Calculated properties

| Crystal | Space group | System | experiment | Theory | Calculated band gap [eV] |
|---|---|---|---|---|---|
| Ga3BN3P | P3m1, trigonal | - | - | r²SCAN | 0.70 |
| cubic ZrAl3 | - | - | ZrAl3 (tetragonal, I4/mmm): band gap 0 eV (a metal, no gap) | HSE | 0.00 |
| rhombohedral graphite (C) | R-3m | -3.6% biaxial strain in the (0001) plane | unstrained C (diamond, Fd-3m): band gap 5.4 eV (0 K) | DFT-LDA | 0.00 |
| SrAcAlO4 | I4mm, tetragonal | - | - | DD-RSH-CAM | 6.12 |
| ordered Zn0.5Hg0.5O | C2/c, monoclinic | - | - | HSE | 2.30 |
| MgRhCu2 | I-4m2, tetragonal | on the lattice of MgAgCu2 | - | rSCAN | 0.00 |
| Al3Rh3Ni2PdZn3 | Imm2, orthorhombic | - | - | HSE | 0.00 |
| Ga2AlB3N2P4 | Cm, monoclinic | -0.75% biaxial strain in the (001) plane | - | HSE | 1.00 |
| Mo2O3 | R-3c, rhombohedral | +1.5% uniaxial strain along [11-20], other dimensions held | - | HSE | 0.00 |
| Mn2N | P63/mmc, hexagonal | - | - | HSE | 0.00 |
| PbSnS3 | C2/m, monoclinic | on the lattice of BaSnS3 | unstrained PbSnS3 (orthorhombic, Pnma): band gap 1.05 eV | HSE | 1.34 |
| InAlP2 | P-4m2 | +3% biaxial strain in the (100) plane, other dimensions held | Al0.5In0.5P (alloy, F-43m): smallest direct gap 2.61 eV (film, 6e+17 carriers per cm³, p-type cladding layer in laser structure, photoreflectance) | HSE | 1.87 |
| ordered Ta0.25Nb0.75As0.5P0.5 | Cm, monoclinic | -2.4% biaxial strain in the (001) plane | - | HSE | 0.00 |
| YScIn2N4 | P4mm, tetragonal | +1% biaxial strain in the (001) plane | - | MS2 | 0.78 |
| 2H-WSe2 | P63/mmc, hexagonal | +4.5% biaxial strain in the (0001) plane, other dimensions held | unstrained WSe2 (2H, P63/mmc): band gap 1.2 eV | HSE | 0.91 |
| YNaSSe | Cmm2, orthorhombic | on the lattice of YAgSSe | - | HSE | 2.87 |
| Si3P4 | P31c, trigonal | - | - | WC | 0.75 |
| ordered Ta0.5Nb0.5Co2Al3 | I4/mmm, tetragonal | +0.5% biaxial strain in the (100) plane | - | BEEF-vdW | 0.00 |
| Sc2SiTe | R-3m, rhombohedral | +2% biaxial strain in the (10-10) plane, other dimensions held | - | WC | 0.00 |
| CaNbVO6 | Cm, monoclinic | - | - | evGW0@PBEsol | 5.21 |
| monoclinic NO2 | P21/c, monoclinic | at 4 GPa | - | DD-RSH-CAM | 6.52 |
| LuAlCO | P63mc, hexagonal | - | - | HSE12s | 2.33 |
| ScSi | Cmcm, orthorhombic | on the lattice of YSi | - | HSE | 0.00 |
| ordered Cs0.5Na0.5ZnP | P-3m1, trigonal | - | - | TASK | 1.73 |
| Mo5CuAl2 | P-4m2 | - | - | HISS | 0.00 |
| ordered CuAlS1.5Te0.5 | C2, monoclinic | +1.5% biaxial strain in the (100) plane | - | HSE | 2.33 |
| Rb2KNbO4 | I-42m | - | - | r²SCAN | 3.73 |
| ferroelectric LiNbO3 | - | +1.2% uniaxial strain along [0001] | unstrained LiNbO3 (R3c): band gap 4.0 eV (approximate) | DD-r²SCANH | 5.72 |
| CAsO3 | R-3m, rhombohedral | - | - | HSE06+D3 | 2.33 |
| LiScSe2 | R-3m, rhombohedral | - | - | HSE | 2.02 |
| Mn2NiGe | P4/mmm, tetragonal | - | - | DFT-LDA | 0.00 |
| ScCu2GaO4 | P-3m1, trigonal | +0.75% biaxial strain in the (0001) plane | - | GGA-PBEsol | 1.00 |